Simulation summary

beta-tungsten disilicide(0001) surface, 6.6 Å thick film by PET-MAD-S 1.6+D3(BJ) (machine-learned potential) => E$_{surf}$ 2.4 J/m²
Mo2C in Pbcn, (010) surface, 9.1 Å film by DFT-PBE => E$_{vac}$ − E$_F$ 4.2 eV; vs measured: Mo2C (phase not stated): work function 4.74 eV
Y$_4$P$_2$S$_3$ in P$\bar{4}$3m by DFT-PBE => hole conductivity effective mass (directional harmonic mean) 0.206 m₀, G$_{VRH}$ 9.86 GPa, modulus of elasticity (Hill average) 27.68 GPa, elastic tensor component C$_{11}$ 73.54 GPa, elastic tensor component C$_{12}$ 34.72 GPa, elastic tensor component C$_{44}$ 6.04 GPa
Co3NiSi8 in Pm-3m, neutral Si vacancy, 24-atom cell, from the pure elements by DFT-PBE (remark: doubtful: it includes the strain energy of another functional's geometry) => ΔE$_f$ 2.1 eV
CoNiAs2 in Pnnm, (010) surface, 12.5 Å film by DFT (LDA) => E$_{vac}$ − E$_F$ 5.1 eV
magnesium tin nitride in R3m, neutral V$_{\mathrm{N}}$ center (next to 3 Mg and 1 Sn), 28-atom supercell, elemental reference states by MS2 => ΔE$_f$ 0.9 eV
iron palladium(11$\bar{2}$0) surface in R$\bar{3}$m, 5.4 Å thick film by DFT-PBE => net spin moment 1.7 μB/atom
CdHg3Se2Te2 in Cmm2, Bi substituting for Te, 1 in 8 by DFT-PBE => theoretical gap between the highest occupied and lowest unoccupied levels 0.000 eV
2H-lanthanum dibromide, nanosheet, 2-layer by DFT (LDA) => E$_{vac}$ − E$_F$ 4.6 eV
WGeSi in Cmmm, (100) surface, 7.0 Å film by MACE-MPA-0 (machine-learned potential) => E$_{surf}$ 1.5 J/m²
ordered Cd$_{0.4}$Zn$_{0.6}$S$_{0.8}$Se$_{0.2}$ in Cm, neutral V$_{\mathrm{S}}$ center (next to 1 Cd and 3 Zn), 30-atom supercell, elemental reference states by PBE+D2 (remark: doubtful: it includes the strain energy of another functional's geometry) => ΔE$_f$ 3.2 eV
hcp palladium(10$\bar{1}$0) surface, 18.8 Å thick film by revPBE => DOS within ~0.2 eV of E$_F$ 2.195 states/eV per atom
Sr$_2$H$_3$I in P$\bar{3}$m1 by DFT-PBE => lattice parameter along the a axis 4.248 Å, unit cell dimension c 7.718 Å; vs measured: a = 4.26, c = 7.749 Å
NbMoN2 in P-6m2, (11-20) surface, 5.9 Å film by DFT-PBEsol => DOS within ~0.2 eV of E$_F$ 0.465 states/eV per atom
ordered MgS$_{0.5}$Te$_{0.5}$(010) surface in Cm, 6.5 Å thick film by DFT-PBE => E$_{surf}$ 0.4 J/m²
MgLa$_3$, thin (111)-oriented layer, roughly 9 Å in thickness, outermost La sites occupied by Ti by DFT-PBEsol => E$_{vac}$ − E$_F$ 3.4 eV